Formula  Symmetry  Method  Volume [Å³ per atom]  experiment
intermetallic AuCd  Fm-3m  r2SCAN  22  AuCd (Pm-3m): volume = 18.30 Å³/atom (diffraction)
CsLiHg2Br6  P1  r2SCAN+rVV10  32  -
Sn<sub>16</sub>ICl<sub>8</sub>F<sub>55</sub>  Pm  r2SCAN+rVV10  17  -
Th<sub>9</sub>B<sub>2</sub>C<sub>4</sub>  P2/m  r2SCAN  22  -
intermetallic LiYGa<sub>4</sub>  P-6m2  r2SCAN  18  volume = 18.48 Å³/atom (diffraction)
intermetallic W<sub>3</sub>Tc  Fm-3m  r2SCAN  16  -
PtCuSi (platinum copper silicide)  Pnma  r2SCAN  14  -
LiMgAgC<sub>4</sub> (lithium magnesium silver carbide)  P2/c  r2SCAN  17  -
Sb<sub>2</sub>B<sub>4</sub>O<sub>9</sub>  P1  PBE  33  -
U2Ni21B6  Fm-3m  r2SCAN  10  volume = 10.40 Å³/atom (diffraction)
(C4H4N2)(C2Cl2)  P-1  r2SCAN+D4  13  -
BaSrMgWO<sub>6</sub>  F-43m  r2SCAN  13  -
CaAl<sub>2</sub>SiO<sub>6</sub>  C2  PBE  11  -
BeCO<sub>3</sub>·H<sub>2</sub>O  Pc  HSE06  9  -
Bi<sub>2</sub>ThO<sub>4</sub>F<sub>2</sub>  C2/m  r2SCAN  15  -
intermetallic Fe<sub>9</sub>Co<sub>16</sub>Al<sub>7</sub>  Fm-3m  r2SCAN  11  -